| Formula | Symmetry | Method | Spin part of the magnetisation [T] | expt. |
|---|---|---|---|---|
| VCrFeSi | #216 | r2SCAN+SOC | 0.26 | - |
| BaCu(CO3)F2 | #176 | r2SCAN+SOC | 0.12 | - |
| L12 VCo3 | - | r2SCAN+SOC | 0.50 | - |
| VCoIrAl | F-43m | r2SCAN+SOC | 0.45 | - |
| Ti4CrMn5 | #123 | r2SCAN+SOC | 0.34 | - |
| TaCo4Zn | #216 | r2SCAN+SOC | 0.83 | - |
| CuAlCr4Se8 | F-43m | r2SCAN+SOC | 0.48 | - |
| MnCoRhGe | #216 | r2SCAN+SOC | 1.15 | saturation moment per atom = 1.225 μB (LiMgPdSn-type (Y-type) cubic Heusler, 5 K, vibrating sample magnetometry up to 50 kOe) |
| YTiCo4 | F-43m | r2SCAN+SOC | 0.49 | - |
| Sc2CoPt | Fm-3m | r2SCAN+SOC | 0.18 | - |